Calculated properties

1. La1 N1 O1 Sr1 [P21/c, monoclinic]: PBE computed band gap 0.94 eV
2. Li1 O2 V1 [I41/a, tetragonal]: HSE06 net magnetic moment 0.00 μB/atom
3. Gd8 Mg4 Ni7 [Amm2, orthorhombic]: r2SCAN density 7.21 g/cm³, energy above competing phases 7 meV/atom, cohesive energy 4.02 eV/atom, states at Fermi level 0.71 per eV per atom
4. L12 ZrPt3 [Pm-3m]: r2SCAN computed band gap 0.00 eV
5. Cl1 Li4 N1 [R-3m, rhombohedral]: HSE06 formation energy -0.92 eV/atom
6. Cr1 Mn2 O6 Sb1 [R3, rhombohedral], start: r²SCAN: G₀W₀@r2SCAN band gap by G0W0 from r2SCAN 3.06 eV, least direct gap within one spin by G0W0 from r2SCAN 3.29 eV, splitting of the conduction edge between the spins by G0W0 from r2SCAN 0.00 eV, splitting of the valence edge between the spins by G0W0 from r2SCAN 0.00 eV
7. Al1 K1 Mg2 Te4 [I-42m, tetragonal]: HSE06 computed band gap 2.29 eV
8. cesium tetrachlorocadmate (Cs2CdCl4) [Cmcm, orthorhombic]: PBE density 2.82 g/cm³, energy above competing phases 16 meV/atom, cohesive energy 2.80 eV/atom
9. lithium orthoantimonate (Li3SbO4) [C2/c, monoclinic]: r2SCAN shear modulus 64.2 GPa, Young's modulus 158 GPa
10. Fe1 Ir1 O6 Sc1 [P312, trigonal]: r2SCAN+U volume 11.2 Å³/atom
11. Cs2 N2 Nb2 O3 [C2/m, monoclinic]: r2SCAN bulk modulus 59 GPa
12. B2 H1 Li1 O4 [Pc, monoclinic]: PBE formation energy -2.09 eV/atom
13. LaHfNbO6 [C2]: PBE density 6.56 g/cm³, energy above competing phases 56 meV/atom, cohesive energy 7.24 eV/atom
14. Eu1 Ir2 [P63/mmc, hexagonal]: r2SCAN largest atomic moment 6.66 μB, magnetisation 1.38 T, size of the spin polarisation at Fermi level 62 %, lead of parallel spins over the best other order 30 meV per magnetic atom
15. Ca1 Ge1 Si3 [P63mc, hexagonal]: r2SCAN net magnetic moment 0.00 μB/atom
16. simple cubic phosphorus: PBE volume 14.7 Å³/atom; vs lab value: P (Cmce): volume 19.03 Å³/atom (293 K, diffraction)